Simulation summary

## MgHfO₃ in P4mm
GGA-PBEsol results
atomic volume: 13.4 Å^3/atom

## C₁₈H₈N₄S₂ in C2/m, at a pressure of 1 GPa
r2SCAN+D3(BJ) results
atomic volume: 9.9 Å^3/atom

## Hf7AlC2N2 in Pmm2, +1.5% biaxial strain in the (001) plane
GGA-PBEsol results
atomic volume: 15.3 Å^3/atom

## MgCdZnSe₃ in P6₃mc, at a pressure of 6 GPa
TASK results
onset of the high-absorption region (α ≥ 10/μm): 4.221 eV
optical reflectivity at a wavelength of 589 nm: 14.61 %
optical constant n at 589 nm: 2.237
extinction coefficient κ (λ = 589 nm): 0.000
optical constant n at 193 nm: 2.604
extinction coefficient κ (λ = 193 nm): 1.198

## Mg6Pd2AlGa in Pmm2, +0.5% uniaxial strain along [010]
HSE results
remark: doubtful
ΔE vs. the undeformed cell: 0.079 meV atom⁻¹

## Hf₃S₄SeTe in P3m1, +1.6% (0001) biaxial strain
r2SCAN+D3(BJ) results
calculated band gap: 0.00 eV

## Zn₂SnSiO₆ in R3
HISS results
K0: 253 GPa

## Al₅GaPBi₂Sb₃ in Cm
GGA-PBEsol results
atomic volume: 28.4 Å^3/atom

## C₇H₈O₂Te in P-1
HISS+SOC results
calculated band gap: 3.12 eV

## LiAlSiGeO₆ in P2
LAK results
mh* (harmonic average over directions): 2.466 m_0

## Ge₂S₃ in R-3
HSE results
calculated min. direct gap: 0.886 eV

## Ba₂Sr₂LiZn in Amm2
BEEF-vdW results
D(E) averaged from about 0.2 eV below to about 0.2 eV above EF: 1.194 states/eV per atom

## Mn₃NiAl₄ in C2/m
PET-OMat-S (machine-learned potential) results
remark: doubtful: it relaxed to a cell whose proportions differ from the given one's by over 8%
atomic volume: 12.8 Å^3/atom

## CsCoS₂ in Immm, -2.25% (100) biaxial strain
GGA-PBEsol results
net magnetic moment μ: 0.15 Bohr magnetons per atom

## VRh in Cmmm, -2% (001) biaxial strain
GGA-PBEsol results
atomic volume: 12.9 Å^3/atom
measured: unstrained VRh (P4/mmm): volume 13.58 Å³/atom (diffraction)

## RbLaO₂ in R-3m
MS2 results
mh* (harmonic average over directions): 1.278 m_0

## C₆H₁₁AuCl₂S₃ in P2₁2₁2₁, [001] axis strained uniaxially by +2%
DD-RSH-CAM results
calculated band gap: 6.34 eV

## MgPbSn₂Se₄ in P2/m
MS2 results
remark: doubtful: it includes the strain energy of another functional's geometry
formation energy: -0.61 eV/atom

## Cs₃Cu₂Cl₃IBr in I-4m2
r²SCAN results
calculated min. direct gap: 1.667 eV

## SrCuIn3 in I4mm
GGA-PBEsol results
D(E) averaged from about 0.2 eV below to about 0.2 eV above EF: 0.374 states/eV per atom
G_VRH: 26.31 GPa
modulus of elasticity (Hill average): 67.93 GPa
elastic stiffness constant C11: 89.36 GPa
elastic stiffness constant C12: 24.67 GPa
elastic stiffness constant C13: 44.99 GPa

## ZnS in P3m1
r²SCAN results
remark: without LO-TO splitting
highest phonon wavenumber at q = 0 (without LO–TO splitting): 342 1/cm
measured: ZnS (F-43m): highest zone-centre phonon 277 cm⁻¹ (Raman scattering at room temperature)

## Sc₈Au₆ZnIn in C2/m
r²SCAN results
D(E) averaged from about 0.4 eV below to about 0.4 eV above EF: 0.697 states/eV per atom

## MgCoCuZn in Pmmm, at the lattice parameters of MgRhCuZn
LDA results
net magnetic moment μ: 0.00 Bohr magnetons per atom

## V10Cr in C2/m
r²SCAN results
density ρ: 6.491 g/cm^3
mean NN distance: 2.524 Å
cell length a: 12.25 Å
lattice parameter b: 4.213 Å
c lattice constant: 6.430 Å
β (conventional cell): 120.1 degrees

## La₃Ni₂S₆ in I4/mmm
r²SCAN results
atomic volume: 22.0 Å^3/atom

## Mn₃Co₂PtNi₂ in Fmm2
r²SCAN results
remark: doubtful: it relaxed to a cell whose proportions differ from the given one's by over 8%
formation energy: -0.13 eV/atom

## Ba4Bi2S in I4/mmm, at 3 GPa
SG4 results
me*: 0.31 m_0

## Sn in Cmcm
GGA-PBEsol results
optical reflectivity at a wavelength of 589 nm: 80.20 %
optical constant n at 589 nm: 1.734
extinction coefficient κ (λ = 589 nm): 5.248
optical constant n at 193 nm: 0.270
extinction coefficient κ (λ = 193 nm): 1.972
measured: Sn (I41/amd): refractive index 1.48 (at 589 nm, reflected light polarization)

## Mn₄N in Pm-3m, [111] axis strained uniaxially by -1.6%
r²SCAN results
D(E) averaged from about 0.2 eV below to about 0.2 eV above EF: 0.842 states/eV per atom
spin polarization near the Fermi level: -59.65 %
maximum local spin moment: 3.961 μB
measured: unstrained Mn4N (Pm-3m): ordered moment 3.8 μB (for Mn, 1a site)

## Sc4SbTe3 in Pmm2
GGA-PBEsol results
calculated band gap: 0.00 eV

## TiV₄Mo in Cmmm
HSE results
calculated band gap: 0.00 eV

## C₄F₆ in R-3m, at a pressure of 3 GPa
MACE-MPA-0+D3(BJ) (machine-learned potential) results
atomic volume: 11.9 Å^3/atom